Calculated properties

## Sn₃AgAu₄ in Pmm2
PET-MAD-S 1.6 (machine-learned potential) results
cell volume per atom: 22.2 Å^3/atom

## NiIr₂La₂ in Immm, biaxially strained by +1.5% in the (001) plane
DFT-r2SCAN results
cell volume per atom: 21.3 Å^3/atom

## Pb₅Se₄Te in R3̄m, biaxially strained by -1% in the (0001) plane
SevenNet-0 (machine-learned potential) results
cell volume per atom: 30.9 Å^3/atom

## Pt₃SnO₈ in C2/m
DFT-r2SCAN results
cell volume per atom: 11.2 Å^3/atom

## MgGa2S3Te in P1
rMS-RPBEl results
cell volume per atom: 25.8 Å^3/atom

## Mg2Ge2PBiAs2 in C2
DFT-r2SCAN results
cell volume per atom: 26.0 Å^3/atom

## LiRbBr₂ in R3̄m
r2SCAN+SOC results
cell volume per atom: 29.9 Å^3/atom
experimental value: LiRbBr2 (Cmcm): volume 31.56 Å³/atom (diffraction)

## AlGa₂InSb₃As in Amm2
DFT-PBEsol results
cell volume per atom: 28.6 Å^3/atom

## AuPt in P3̄m1
EAM (force field) results
cell volume per atom: 16.2 Å^3/atom

## Ag₃Na₃As₂ in R3̄m
MS1 results
cell volume per atom: 23.2 Å^3/atom

## CdLi₂SiSeTe₃ in Cm
SevenNet-l3i5 (machine-learned potential) results
cell volume per atom: 29.2 Å^3/atom

## AuCuF6 in R-3
PET-MAD-S 1.6 (machine-learned potential) results
cell volume per atom: 13.5 Å^3/atom

## SnHfO₄ in Cmmm, biaxially strained by -3% in the (001) plane
DFT-PBEsol results
cell volume per atom: 11.8 Å^3/atom

## ZnRu₃ in P4/mmm
SCAN+rVV10 results
cell volume per atom: 13.3 Å^3/atom

## TaCa₂O₄ in I4/mmm, under 2 GPa
r2SCAN+rVV10 results
cell volume per atom: 13.2 Å^3/atom

## HfSn3O8 in P-4m2, -1% uniaxial strain along [001]
SevenNet-l3i5+D3(BJ) (machine-learned potential) results
cell volume per atom: 13.9 Å^3/atom

## SnSSe in Pmn2₁
rVV10 results
cell volume per atom: 25.4 Å^3/atom

## PtAuAgZn in P4mm
DFT-r2SCAN results
cell volume per atom: 15.8 Å^3/atom

## CoFeCaP₂ in I4̄m2
optB88-vdW+U results
remark: doubtful: it relaxed to a cell whose proportions differ from the given one's by over 8%
cell volume per atom: 14.9 Å^3/atom

## PbTe in P6₃/mmc, uniaxial strain ∥ [112̄0]: -1.6%
MS2 results
cell volume per atom: 33.8 Å^3/atom
experimental value: unstrained PbTe (Fm-3m): volume 33.90 Å³/atom (diffraction)

## Pt₆Rh₄NdLa in Immm
DFT-PBEsol results
cell volume per atom: 17.5 Å^3/atom

## MgZn5Te6 in P3m1
DFT-r2SCAN results
cell volume per atom: 29.4 Å^3/atom

## LaTaC2 in R-3m
PET-OMat-S (machine-learned potential) results
cell volume per atom: 14.6 Å^3/atom

## GaAl2N3 in I4/mmm
PET-OMAD-S (machine-learned potential) results
cell volume per atom: 8.7 Å^3/atom

## W4CuAl3 in P3m1
DFT-HSE06 results
cell volume per atom: 15.2 Å^3/atom

## Al₄Se₃S₃ in Cm
r2SCAN+D3(BJ) results
cell volume per atom: 21.1 Å^3/atom

## InAl5As3P3 in P3m1
r2SCAN+D3(BJ) results
cell volume per atom: 22.3 Å^3/atom

## rutile TiO₂ in P4₂/mnm
TM results
cell volume per atom: 10.5 Å^3/atom
experimental value: volume 10.39 Å³/atom (300 K, diffraction)

## Mg₃BN₃ in P4/mmm
DFT-r2SCAN results
cell volume per atom: 10.6 Å^3/atom
experimental value: Mg3BN3 (P63/mmc): volume 12.46 Å³/atom (diffraction)

## NaBC in P63/mmc
r2SCAN+D3(BJ)-ATM results
cell volume per atom: 9.4 Å^3/atom

## K₄H₂ClBr in P2/m, under 2 GPa
r2SCAN+D3(BJ) results
cell volume per atom: 24.9 Å^3/atom

## TaMo6 in R-3m, -1% biaxial strain in the (0001) plane
MACE-MPA-0 (machine-learned potential) results
cell volume per atom: 15.9 Å^3/atom